DFT results

- intermetallic In₄CaBi₂ in C2/m, No. 12: DFT (LDA) near-Fermi-level density of states (DOS, window half-width ≈ 0.2 eV) 0.529 states/eV per atom
- intermetallic Hf₂Co in I4/mcm, No. 140, same cell size and shape as Ta₂Co: rMS-RPBEl near-Fermi-level density of states (DOS, window half-width ≈ 0.2 eV) 1.161 states/eV per atom
- CsCo₂Se₂ (cesium cobalt selenide) in I4/mmm, No. 139: DFT (LDA) near-Fermi-level density of states (DOS, window half-width ≈ 0.2 eV) 0.878 states/eV per atom, spin polarization around the Fermi energy 32.77 %, highest spin magnetic moment among all atomic sites 0.632 μB, MCA energy (positive for easy-axis anisotropy) -0.144 meV atom⁻¹, volumetric magnetocrystalline anisotropy K_mc (positive for easy axis, negative for easy plane) -1.150 MJ/m³, orbital magnetic moment of the most magnetic element 0.017 μB [lab value: ordered moment 0.772 μB (single crystal, for Co, 10 K, single-crystal neutron diffraction)]
- intermetallic Au₂CuIn in Fm3̄m, No. 225: r2SCAN+SOC near-Fermi-level density of states (DOS, window half-width ≈ 0.2 eV) 0.257 states/eV per atom, average band velocity magnitude at E_F 13.63 10⁵ m/s
- In2Ga2N2AsSb in C2: DFT-PBEsol near-Fermi-level density of states (DOS, window half-width ≈ 0.2 eV) 0.079 states/eV per atom
- VTaCoSi₂ (vanadium tantalum cobalt silicide) in I4̄m2, No. 119, same cell size and shape as ZrTaCoSi₂: DFT (r2SCAN) near-Fermi-level density of states (DOS, window half-width ≈ 0.2 eV) 0.672 states/eV per atom, spin polarization around the Fermi energy 11.49 %, highest spin magnetic moment among all atomic sites 2.403 μB
- SrNiP6 in C2/m: SOGGA near-Fermi-level density of states (DOS, window half-width ≈ 0.2 eV) 0.109 states/eV per atom
- intermetallic TaPt₆Sn in P4/mmm, No. 123, (001) biaxial strain, ε = -4.5%: OFR2 near-Fermi-level density of states (DOS, window half-width ≈ 0.2 eV) 0.627 states/eV per atom, strain energy E_s 80.30 meV atom⁻¹, avg. in-plane stress (+ = tension) -19.43 GPa
- TlPdF₃ (thallium palladium fluoride) in Pm3̄m, No. 221: TM near-Fermi-level density of states (DOS, window half-width ≈ 0.2 eV) 0.297 states/eV per atom
- intermetallic Ag₂CuAl₅ in Cmmm, No. 65, (010) biaxial strain, ε = -2.25%: DFT (r2SCAN) near-Fermi-level density of states (DOS, window half-width ≈ 0.2 eV) 0.325 states/eV per atom, strain energy E_s 11.82 meV atom⁻¹, avg. in-plane stress (+ = tension) -5.487 GPa
- intermetallic Hf₈NiPd in P4/mmm, No. 123, uniaxial strain ∥ [110]: +2%, transverse dimensions constant: DFT (r2SCAN) near-Fermi-level density of states (DOS, window half-width ≈ 0.2 eV) 0.902 states/eV per atom, uniaxial stress (+ tensile, − compressive) 3.482 GPa
- Lu3PBi2 in P-3m1, -2.25% biaxial strain in the (0001) plane, other dimensions held: vdW-DF-cx near-Fermi-level density of states (DOS, window half-width ≈ 0.2 eV) 0.239 states/eV per atom